Calculated properties

GaIn₃AsPSb₂ [Cm, monoclinic], -1.5% biaxial strain in the (001) plane / DFT (PBEsol) / volume 29 Å³ per atom
TeO₂ (tellurium dioxide) [Aea2, orthorhombic] / r²SCAN+rVV10 / volume 14 Å³ per atom [experiment: TeO2 (P41212): volume = 14.70 Å³/atom (diffraction)]
InAl3Sb4 [P3m1] / rev-vdW-DF2 / volume 32 Å³ per atom
Zn₅Cd₃S₆Se₂ [P3m1, trigonal] / MACE-MPA-0 (machine-learned potential) / volume 23 Å³ per atom
TaSrNO₂ [P4mm, tetragonal] / SevenNet-0 (machine-learned potential) / volume 14 Å³ per atom
Ni₃PtO₆ [R3, rhombohedral] / HSE06 hybrid DFT / volume 10 Å³ per atom
Pt₃BaSi₂ [P6/mmm, hexagonal] / DFT (PBEsol) / volume 18 Å³ per atom
MgCdZn4Te6 [P3m1] / DFT (PBEsol) / volume 30 Å³ per atom
BiTl₂Ag₃O₆ [C2/m, monoclinic], +0.8% biaxial strain in the (100) plane / vdW-DF-cx / volume 17 Å³ per atom
ordered In₀.₅Ga₀.₅N [R3m, rhombohedral], -1% biaxial strain in the (0001) plane / GFN1-xTB (tight binding) / volume 15 Å³ per atom
CuPtWTi [Pmmm, orthorhombic] / WC / volume 14 Å³ per atom
GaMoNbSc [P4mm, tetragonal] / r²SCAN-L / volume 18 Å³ per atom
GdPd2In [Fm-3m], +2% biaxial strain in the (001) plane / HSE06 hybrid DFT / volume 20 Å³ per atom [experiment: unstrained GdPd2In (Fm-3m): volume = 19.27 Å³/atom (diffraction)]
LiY₅S₈ [I4̄, tetragonal] / r²SCAN+SOC / volume 21 Å³ per atom
YInO₂ [P6₃/mmc, hexagonal] / SCAN / volume 17 Å³ per atom
FeB-type TiSi [Pnma] / r2SCAN meta-GGA / volume 15 Å³ per atom
cubic diamond (carbon), +2.4% biaxial strain in the (110) plane / DFT (PBEsol) / volume 6 Å³ per atom [experiment: unstrained C (Fd-3m): volume = 5.67 Å³/atom (diffraction)]
HgCd₃MgTe₅ [R3m, rhombohedral] / DFT (PBEsol) / volume 34 Å³ per atom
hcp lead / DFT (PBEsol) / volume 30 Å³ per atom [experiment: volume = 29.31 Å³/atom (diffraction)]
ZrGa2 [Cmcm] / r2SCAN meta-GGA / volume 18 Å³ per atom [experiment: ZrGa2 (Cmmm): volume = 17.69 Å³/atom (diffraction)]
ScInCu₂O₄ [P2/m, monoclinic] / DFT (PBEsol) / volume 13 Å³ per atom
TaAs₂ (tantalum diarsenide) [P6₂22, hexagonal] / DFT-LDA / volume 16 Å³ per atom
B4 magnesium selenide, +1.5% biaxial strain in the (11-20) plane / r²SCAN+rVV10 / volume 26 Å³ per atom
Zr₂La₂O₅Te₂ [I4/mmm, tetragonal] / r2SCAN meta-GGA / volume 21 Å³ per atom
ZnCd₃TeS₃ [Pmm2, orthorhombic] / MACE-MPA-0 (machine-learned potential) / volume 27 Å³ per atom
RuMo [Pmma, orthorhombic] / DFT-LDA / volume 14 Å³ per atom
NaPdPS4 [I4/mcm] / r²SCAN+D3(BJ)-ATM / volume 23 Å³ per atom [experiment: volume = 23.33 Å³/atom (diffraction)]
La4Pd2Zn2BC [I4/mmm] / AM05 / volume 22 Å³ per atom
InCuCoTi [F4̄3m, cubic] / r2SCAN meta-GGA / volume 14 Å³ per atom
ZnAu₄ [I4/mmm, tetragonal] / DFT (PBEsol) / volume 16 Å³ per atom
AlGa₄PSb₄ [R3m, rhombohedral] / HISS / volume 27 Å³ per atom
Nb₃CO₂ [Amm2, orthorhombic] / DFT (PBEsol) / volume 12 Å³ per atom